DFT results

Crystal; Symmetry; Case; Theory; Result; measured
trigonal Cd2SSe; P3m1, trigonal; biaxial ε∥ = +1.5%, (11-20) plane; MACE-MPA-0+D3(BJ) (machine-learned potential); "ΔE vs. the undeformed cell 2.492 meV/atom; average in-plane normal stress (+ tensile, − compressive) 1.006 GPa"; -
CaPd5; P6/mmm; -; PBEsol; volume per atom 17 Å³/atom; volume = 16.15 Å³/atom (diffraction)
trigonal YScGaN3 (yttrium scandium gallium nitride); P3m1, trigonal; -; LDA; volume per atom 11 Å³/atom; -
Hg3NiO4; P63mc; -; PBE+U; net magnetization 0.0 μB per atom; -